Calculated properties

[r2SCAN+U] FeAsO4 (space group Pmn21): highest magnetic moment on any atom = 3.99 Bohr magnetons, saturation magnetisation μ_0M_s = 0.00 T, energetic preference for ferromagnetism over the lowest-lying alternative ordering = -67.4 meV per magnetic atom [measured: FeAsO4 (P21/c): ordered moment 4.01 μB (for Fe, 4.2 K, time-of-flight neutron powder diffraction)]
[r²SCAN] intermetallic Co2NbIn (space group No. 225): highest magnetic moment on any atom = 1.23 Bohr magnetons, saturation magnetisation μ_0M_s = 0.40 T, magnitude of the spin polarization at the Fermi level = 95 %, energetic preference for ferromagnetism over the lowest-lying alternative ordering = 29 meV per magnetic atom